First-principles data

PET-MAD-S 1.6 (machine-learned potential) run on D019 YAl3 [P63/mmc] finished: atomic volume = 19.6 A^3/atom
PBE run on cadmium monoxide [No. 136] finished: atomic volume = 17.9 A^3/atom; vs observed: CdO (Fm-3m): volume 12.95 Å³/atom (diffraction)
GFN1-xTB (tight binding) run on Hf1 Mo3 S8 [No. 187] (remark: doubtful: it relaxed to a cell whose proportions differ from the given one's by over 8%) finished: atomic volume = 18.7 A^3/atom
PBEsol run on 1T-lithium titanium disulfide finished: computed energy gap = 0.00 eV
PBEsol run on In2GaP3 [I-4m2], -3% biaxial strain in the (001) plane, other dimensions held finished: computed Eg (direct) = 1.054 eV
r2SCAN run on ordered GeSe0.25S1.75, freestanding sheet, using the Sn4SeS7 cell parameters (remark: doubtful) finished: ionization potential = 6.97 eV
PBE run on Fe2PtPd2Ni3 [Pmm2] finished: magnetization M = 1.15 Bohr magnetons per atom
PET-OMat-S+D3(BJ) (machine-learned potential) run on In2AlN3 [R3] finished: ΔEf = -0.49 eV/atom
rev-vdW-DF2 run on ordered Sn0.5Ge0.5S [No. 99] (remark: without LO-TO splitting) finished: top zone-centre optical mode = 204 cm^-1
LDA run on titanium disulphide [No. 164], (0001) biaxial strain, ε = +3% finished: lowest q = 0 optical phonon frequency ν_opt (minus sign if imaginary) = 160.0 cm^-1
PBE run on germanium(II) selenide, freestanding sheet, biaxial strain ε∥ = -1% finished: ionization potential = 4.38 eV
PBEsol run on Fe1 Ni3 [No. 166], under 9 GPa pressure finished: computed energy gap = 0.00 eV
HSE06@PBE run on Br1 Hg1 N1 [No. 14], under 4 GPa pressure finished: computed energy gap = 1.00 eV
revPBE run on ordered Ge0.5Si0.5O2 [No. 4], using the SnSiO4 cell parameters finished: computed energy gap = 3.92 eV
HSE06@PBE run on Mg2SnSiN4 [I-4], -3% biaxial strain in the (001) plane finished: computed Eg (direct) = 3.726 eV
SevenNet-0 (machine-learned potential) run on chalcopyrite CuGaSe2 [I-42d], +0.8% biaxial strain in the (001) plane finished: energy relative to the unstrained structure = 0.488 meV per atom, average in-plane normal stress (+ tensile, − compressive) = 0.431 GPa